Computed values

MoN [P63/mmc, #194] by PBEsol → DOS near EF (about ±0.2 eV) 0.383 states/eV per atom
MnVP2 [Pmn21] by r²SCAN → DOS near EF (about ±0.2 eV) 0.656 states/eV per atom
Ge4Ni2PdPt [Pm, #6], +2% biaxial strain in the (001) plane by PBEsol (remark: doubtful: the average over energy may be far from the value at the Fermi level itself, and can even change the other way) → DOS near EF (about ±0.2 eV) 0.283 states/eV per atom
LaPt5 [P6/mmm], +3% biaxial strain in the (0001) plane, other dimensions held by PBEsol (remark: doubtful) → DOS near EF (about ±0.2 eV) 0.686 states/eV per atom
tetragonal rutile O2V by r²SCAN → DOS near EF (about ±0.2 eV) 0.434 states/eV per atom, spin polarization ratio near the Fermi energy 100 %, highest spin moment of any atom 1.110 μ_B
CNNbTa [Pmm2, #25], on the lattice of TaWCN by PBE → DOS near EF (about ±0.2 eV) 0.514 states/eV per atom, Fermi velocity averaged over the Fermi surface 3.865 10⁵ m/s
AgAl2Co [P4mm, #99], on the lattice of CoCuAl2 by PBEsol → DOS near EF (about ±0.2 eV) 0.451 states/eV per atom, Fermi velocity averaged over the Fermi surface 4.280 10⁵ m/s, spin polarization ratio near the Fermi energy -13.70 %, highest spin moment of any atom 0.677 μ_B
AsBInSb [R3m, #160] by PBE (remark: doubtful) → DOS near EF (about ±0.2 eV) 0.321 states/eV per atom
Si2TaZr [R-3m, #166] by PBE+SOC → DOS near EF (about ±0.2 eV) 0.595 states/eV per atom, Fermi velocity averaged over the Fermi surface 4.134 10⁵ m/s
Al4Pt [Ccce, #68] by r²SCAN → DOS near EF (about ±0.2 eV) 0.358 states/eV per atom
cubic NNb by PBEsol+SOC → DOS near EF (about ±0.2 eV) 0.457 states/eV per atom, Fermi velocity averaged over the Fermi surface 8.462 10⁵ m/s
NbS2Se2W [P-6m2, #187], at 1.5 GPa by rVV10 → DOS near EF (about ±0.2 eV) 0.495 states/eV per atom
AlCuNi6 [P4/mmm, #123] by PBE → DOS near EF (about ±0.2 eV) 1.073 states/eV per atom, spin polarization ratio near the Fermi energy -46.19 %, highest spin moment of any atom 0.386 μ_B
CuInNaS3 [Imm2, #44] by PBEsol+D3(BJ) → DOS near EF (about ±0.2 eV) 0.427 states/eV per atom
O4TiW [Cmmm, #65] by r²SCAN → DOS near EF (about ±0.2 eV) 0.612 states/eV per atom
C3Si2Ti5 [C2/m, #12], at 3 GPa by r²SCAN → DOS near EF (about ±0.2 eV) 0.295 states/eV per atom
C2CrTa [P4/mmm, #123], on the lattice of TaMoC2 by PBE → DOS near EF (about ±0.2 eV) 0.450 states/eV per atom, Fermi velocity averaged over the Fermi surface 3.585 10⁵ m/s, spin polarization ratio near the Fermi energy 41.15 %, highest spin moment of any atom 2.111 μ_B
HfTiN2 [C2/m], +1.6% biaxial strain in the (001) plane by r2SCAN+rVV10 → DOS near EF (about ±0.2 eV) 0.416 states/eV per atom
CuHfN2 [P3m1, #156], -3% uniaxial strain along [0001] by PBE → DOS near EF (about ±0.2 eV) 0.871 states/eV per atom, Fermi velocity averaged over the Fermi surface 2.491 10⁵ m/s, E_strain 9.806 meV/atom, uniaxial stress (tension positive) -8.496 GPa
Ag3Cu2NiSn2 [Pm, #6], +3% biaxial strain in the (001) plane by PBEsol → DOS near EF (about ±0.2 eV) 0.358 states/eV per atom, E_strain 12.88 meV/atom, direction-averaged in-plane stress σip (positive for tension) 4.334 GPa
CoGePd5Si2 [Amm2, #38] by BLYP → DOS near EF (about ±0.2 eV) 0.452 states/eV per atom
ordered Sn0.25Si0.25Ge0.5 [P63mc, #186], +0.8% biaxial strain in the (0001) plane by PBEsol → DOS near EF (about ±0.2 eV) 0.042 states/eV per atom, E_strain 1.343 meV/atom, direction-averaged in-plane stress σip (positive for tension) 1.155 GPa
AlCo2Ti [P4/mmm, #123], -1.5% uniaxial strain along [001] by RPBE → DOS near EF (about ±0.2 eV) 0.412 states/eV per atom, Fermi velocity averaged over the Fermi surface 3.369 10⁵ m/s, spin polarization ratio near the Fermi energy 64.38 %, highest spin moment of any atom 0.596 μ_B [expt.: unstrained AlCo2Ti (Fm-3m): ordered moment = 0.35 μB (for Co)]
α-Hf, +2% uniaxial strain along [11-20] by PBEsol → DOS near EF (about ±0.2 eV) 0.806 states/eV per atom, Fermi velocity averaged over the Fermi surface 3.951 10⁵ m/s